Q: What does HSE12s give for AlBP₂ (No. 8)?
A: The calculated bandgap energy is 1.25 eV.

Q: What does TM give for MgZrRuRh (P4mm)?
A: The calculated bandgap energy is 0.00 eV.

Task: estimate the DFT-HSE06 result for Ge3SSeTe4 (P3m1).
Answer: calculated bandgap energy 0.00 eV

Task: estimate the LAK result for cubic BaMoO₃ (+1% uniaxial strain along [001], other dimensions held).
Answer: calculated bandgap energy 0.00 eV

Task: estimate the mTASK result for InMnGaF₆ (No. 149).
Answer: calculated bandgap energy 5.41 eV

Task: estimate the DFT-HSE06 result for α-Ga₂O₃ (No. 167) (-2.4% biaxial strain in the (10-10) plane).
Answer: calculated bandgap energy 4.87 eV
Measurements on unstrained Ga2O3 (α, corundum, R-3c) find a band gap of 5.1 eV.

Task: estimate the DD-r²SCANH result for Mg2GeO4 (Fd-3m) (+1.2% uniaxial strain along [001]).
Answer: calculated bandgap energy 6.77 eV
When Mg2GeO4 (spinel, Fd-3m) is measured, the optical gap is 5.1 eV (film, spectroscopic ellipsometry).

Task: estimate the DFT-r2SCAN result for Ga8PAs5Sb2 (R3m) (on the lattice of Al8PAs5Sb2).
Answer: calculated bandgap energy 0.00 eV

Task: estimate the DFT-r2SCAN result for Y6Ge3Se2S (C2/m) (+1.5% biaxial strain in the (001) plane).
Answer: calculated bandgap energy 0.00 eV

Q: What does r²SCAN+D3(BJ)+SOC give for ZnTe?
A: The calculated bandgap energy is 1.61 eV.
In experiments on it, the band gap is 2.26 eV (bulk).

Task: estimate the DFT-HSE06 result for HgPb₃STe₃ (No. 160).
Answer: calculated bandgap energy 1.15 eV

Task: estimate the rVV10 result for GaIn3As4 (Pmn21).
Answer: calculated bandgap energy 0.00 eV
In experiments on In0.75Ga0.25As (alloy, F-43m), the band gap is 0.57 eV (12 K, band-to-band photoluminescence peak).

Q: What does DFT-HSE06 give for BaOsO₃ (No. 221) (at 4 GPa)?
A: The calculated bandgap energy is 0.00 eV.
In the lab, BaOsO3 (Pm-3m) at ambient pressure shows a band gap of 0 eV (a metal, no gap).

Q: What does r²SCAN-L give for Ga₄BAs₅ (No. 160) (+1% uniaxial strain along [11-20]) (remark: doubtful: the gap is so narrow that the bands may be crossed or inverted)?
A: The calculated bandgap energy is 0.09 eV.

Q: What does MGGAC give for Si (No. 12) (+3% biaxial strain in the (001) plane)?
A: The calculated bandgap energy is 0.62 eV.
Measurements on unstrained Si (cubic, Fd-3m) find a band gap of 1.12 eV (298 K).

Task: estimate the HISS result for InGaB2P4 (Amm2) (remark: doubtful).
Answer: calculated bandgap energy 1.10 eV

Task: estimate the DFT-HSE06 result for Rb₄K₂Au₄BrCl (No. 44).
Answer: calculated bandgap energy 0.93 eV

Q: What does DFT-HSE06 give for Ge3Pb5 (R3m)?
A: The calculated bandgap energy is 0.00 eV.

Q: What does DFT (LDA) give for Y6MoO12 (R-3) (-1.5% uniaxial strain along [11-20])?
A: The calculated bandgap energy is 2.28 eV.

Task: estimate the DFT-PBEsol result for AgSn₂ (No. 225) (-1.6% biaxial strain in the (111) plane).
Answer: calculated bandgap energy 0.00 eV

Task: estimate the DFT (LDA) result for IrSCl (No. 156).
Answer: calculated bandgap energy 1.26 eV

Task: estimate the DFT-r2SCAN result for ZrNbFe₂ (No. 123).
Answer: calculated bandgap energy 0.00 eV

Task: estimate the DFT-HSE06 result for HfPdAgZn (F-43m).
Answer: calculated bandgap energy 0.00 eV

Task: estimate the TM result for Ag₂CuGeS₄ (No. 82).
Answer: calculated bandgap energy 0.00 eV